First-principles data

Formula & Symmetry & System & Functional & Remark & Result & experiment \\
\hline
ZB GaAs & - & Ga-site Ta (Ta_Ga), 1 out of 16 & SOGGA11 & doubtful: the moment doesn't fit the electron count, so bands are partly filled on this k-mesh & M_tot per cell 1.844 μB; maximum local spin moment 0.819 μB & - \\
Cu2In3Ga3P4S4 & #23 & - & r2SCAN & - & average volume per atom 21 Å³ per atom & - \\
cubic BaFeO3 & #221 & Fe-site Sn (Sn_Fe), 1 out of 8 & HSE03 & - & average DOS within approximately ±0.4 eV of the Fermi level 0.140 states/eV per atom; spin polarization near E_F 48.43 %; M_tot per cell 28 μB; maximum local spin moment 3.904 μB & - \\
Rh2NiZn3 & P-3m1 & Al substituting for Zn (next to 1 Ni, 7 Rh and 6 Zn), 1 in 18 & r²SCAN+rVV10 & - & substitution energy -1.6 eV & - \\
Li2SiS3 & #9 & - & PBEsol & - & formation energy per atom -1.1 eV/atom & - \\
intermetallic Ru4Co & #166 & - & r2SCAN & doubtful & average volume per atom 13 Å³ per atom & - \\
intermetallic FeCoNi6 & #225 & - & PBEsol & - & formation energy per atom 0.0 eV/atom & - \\
rhombohedral Al4C3 & - & Al-site Li (Li_Al) (site 2 of 2), 1 out of 16 & PBEsol & doubtful & M_tot per cell 0.405 μB; maximum local spin moment 0.084 μB & - \\
intermetallic Au3Zn13 & #38 & - & HSE06 & - & average DOS within approximately ±0.4 eV of the Fermi level 0.265 states/eV per atom & - \\
ScSiGeTaO8 & I-4m2 & - & SevenNet-0+D3(BJ) (machine-learned potential) & - & θ_D from the mean sound velocity 584.8 K & - \\
FeGe2 & I4/mcm & (100) surface, 5.8 Å film & r2SCAN & - & calculated bandgap energy 0.0 eV & bulk FeGe2 (I4/mcm): band gap 0 eV (metallic, no gap) \\
Ta2Sn3Se10 (tantalum tin selenide) & #164 & - & HSE03 & - & average DOS within approximately ±0.4 eV of the Fermi level 0.250 states/eV per atom & - \\
KRbSn2O3 (potassium rubidium tin oxide) & #166 & - & HSE06 & - & cell length a 6.114 Å; c 14.70 Å; density ρ 4.293 g/cm3; avg. NN distance r_NN 2.331 Å; avg. distance from O to its 2 NNs 2.048 Å & - \\
Ti4MoC4 (titanium molybdenum carbide) & #87 & - & AM05 & - & calculated bandgap energy 0.0 eV & - \\
Y2RuCoSi2 (yttrium ruthenium cobalt silicide) & #115 & neutral Co antisite on the Y site (Co_Y), 24 atoms per supercell & WC & - & average DOS within approximately ±0.4 eV of the Fermi level 0.665 states/eV per atom; spin polarization near E_F -13.52 %; M_tot per cell 1.303 μB; maximum local spin moment 1.499 μB & - \\
Pd2Te2SeS & - & Se-site Cl (Cl_Se) in a sheet, 1 out of 4 & r²SCAN+D3(BJ) & - & cell length a 3.806 Å; out-of-plane distance between the outermost atoms 7.923 Å; average nearest-neighbor distance at the 3-coordinate dopant site 2.651 Å; relative change in area per atom -0.819 % & - \\
intermetallic CaMg5Sn6 & - & thin (010)-oriented layer, ~14 Å thick ({110} of the parent tetragonal lattice), outermost Mg replaced by Zn & HSE03 & doubtful & average DOS within approximately ±0.2 eV of the Fermi level 0.351 states/eV per atom & - \\
TmIn3 & Pm-3m & (111) surface, 5.3 Å film & PBEsol & - & average DOS within approximately ±0.2 eV of the Fermi level 2.595 states/eV per atom; spin polarization near E_F -76.16 %; maximum local spin moment 1.244 μB & - \\
CoAg2Al2 & I4mm & - & r²SCAN+rVV10 & - & net spin moment 0.2 Bohr magnetons per atom & - \\
CaAuAl2 & Cmcm & - & HSE06 & - & average DOS within approximately ±0.4 eV of the Fermi level 0.266 states/eV per atom & - \\
Fe2PtNiN (iron platinum nickel nitride) & #123 & Fe-site Ru (Ru_Fe), 1 out of 12 & r²SCAN+rVV10 & doubtful: it includes the strain energy of another functional's geometry & substitution energy 1.2 eV & - \\
intermetallic FeCu4Pd4 & #139 & - & r2SCAN & - & formation energy per atom -0.1 eV/atom & - \\
Na2UO3 & C2/m & (010) surface, 15.3 Å film & PBEsol & - & maximum local spin moment 1.526 μB & - \\
In2Al3P5 & R3m & - & PET-OMAD-S (machine-learned potential) & - & average volume per atom 22 Å³ per atom & - \\
Pt7Cu & Fm-3m & Mg substituting for Pt (next to 2 Cu and 10 Pt), 1 in 28 & vdW-DF2 & - & average DOS within approximately ±0.4 eV of the Fermi level 1.081 states/eV per atom & - \\
intermetallic Sc2RuCo(110) surface & #123 & slab thickness = 4.4 Å & HISS & doubtful: it includes the strain energy of another functional's geometry & γ_surf 1.6 J m-2 & - \\
VSn3S8 (vanadium tin sulfide) & #166 & neutral S antisite on the Sn site (S_Sn), 24 atoms per supercell & HSE06 & - & average DOS within approximately ±0.4 eV of the Fermi level 0.007 states/eV per atom; M_tot per cell 2 μB; maximum local spin moment 1.786 μB & - \\
CuInGeO4 & Cc & Sn substituting for Ge, 1 in 4 & LDA & doubtful: it includes the strain energy of another functional's geometry & substitution energy 0.8 eV & - \\
intermetallic Fe5CoPd3Pt & #25 & - & PET-OMat-S (machine-learned potential) & - & transverse acoustic velocity v_T in polycrystalline form 2.130 km s⁻¹; θ_D from the mean sound velocity 299.2 K & - \\
PbSe2 (lead selenide) & #140 & Se-site C (C_Se), 25% C-doped & r2SCAN & - & cell length a 6.251 Å; c 8.364 Å; mean dopant–nearest-neighbour distance 1.793 Å; relative change in volume per atom -0.209 % & - \\
Ta4Ru3Al & P4/mmm & (110) surface, 4.2 Å film & PBEsol & - & average DOS within approximately ±0.2 eV of the Fermi level 1.038 states/eV per atom & - \\
Ge2S3Se & - & freestanding sheet & PBEsol & - & WF 5.8 eV & - \\